Computed values

According to r2SCAN meta-GGA, CaCd₂ in Imma has a V/N of 26 Å^3/atom. At the r2SCAN meta-GGA level, KHgPb in P6₃/mmc shows a V/N of 31 Å^3/atom. According to DFT (PBEsol), ordered Mg₀.₂Hg₀.₈ in Im3̄m has a V/N of 27 Å^3/atom. At the r2SCAN meta-GGA level, Li₂CdF₄ in Cmmm shows a V/N of 12 Å^3/atom. At the r2SCAN meta-GGA level, PbTaSeS in P3m1 shows a V/N of 23 Å^3/atom. According to r2SCAN meta-GGA, Mo₂H₃ in P4̄m2 has a V/N of 8 Å^3/atom. According to r2SCAN meta-GGA, HgZr(AsO₄)₂ in C2/m has a V/N of 16 Å^3/atom. According to r²SCAN+rVV10, PbGa₂SiS₆ in P1 has a V/N of 23 Å^3/atom. According to r²SCAN+rVV10, Sr₄SiI₄ in C2/m has a V/N of 40 Å^3/atom. According to r2SCAN meta-GGA, Bi₂HgSe₂Br₄ in C2/m has a V/N of 31 Å^3/atom. According to r²SCAN+rVV10, Y₃BiO₄Cl₄ in Pmm2 has a V/N of 17 Å^3/atom. According to r2SCAN meta-GGA, Li₂YRh₂ in I4/mmm has a V/N of 17 Å^3/atom. At the r²SCAN+rVV10 level, SrInGe in Pnma shows a V/N of 27 Å^3/atom. At the r2SCAN meta-GGA level, Li₂MgSb in F4̄3m shows a V/N of 21 Å^3/atom. According to r²SCAN+rVV10, CuAs in P63/mmc has a V/N of 16 Å^3/atom. According to DFT (PBEsol), Mo2N in P63/mmc has a V/N of 12 Å^3/atom. When Mo2N (I41/amd) is measured, the volume is 11.76 Å³/atom (diffraction). According to r2SCAN meta-GGA, Ta₃VN₆ in Cmm2 has a V/N of 10 Å^3/atom. At the r²SCAN+rVV10 level, AgTaOCl₄ in C2 shows a V/N of 22 Å^3/atom. At the DFT (PBEsol) level, ScNiIr6 in Fm-3m shows a V/N of 14 Å^3/atom. According to r²SCAN+rVV10, RhPb₂ in I4/mcm has a V/N of 22 Å^3/atom. Measurements on it find a volume of 21.64 Å³/atom (diffraction). According to r2SCAN meta-GGA, CeNiP in P6₃/mmc has a V/N of 18 Å^3/atom. At the HSE06 hybrid DFT level, wurtz-stannite Cu₂CdSiS₄ shows a V/N of 19 Å^3/atom. Experimentally, Cu2CdSiS4 (Pmn21) has a volume of 19.24 Å³/atom (diffraction). At the r2SCAN meta-GGA level, CsRb₃AgSb in Cmcm shows a V/N of 44 Å^3/atom. According to r2SCAN meta-GGA, YB₃C₃ in Cmme has a V/N of 11 Å^3/atom. According to r2SCAN meta-GGA, GaAsP₂O₈ in C2 has a V/N of 13 Å^3/atom. At the r2SCAN meta-GGA level, CsPd₄PTe₂ in P4/mmm shows a V/N of 24 Å^3/atom. According to r2SCAN meta-GGA, TiOF₂ in I4cm has a V/N of 14 Å^3/atom. At the r²SCAN+rVV10 level, ordered SrI₁.₅Br₀.₅ in P2₁ shows a V/N of 39 Å^3/atom. At the r2SCAN meta-GGA level, LaCuSn in P63/mmc shows a V/N of 25 Å^3/atom. According to r2SCAN meta-GGA, K₂Cd(TeO₃)₂ in R3̄m has a V/N of 18 Å^3/atom. At the r2SCAN meta-GGA level, Hf₂SnC MAX phase shows a V/N of 17 Å^3/atom. At the r2SCAN meta-GGA level, MoIrP in Pnma shows a V/N of 14 Å^3/atom.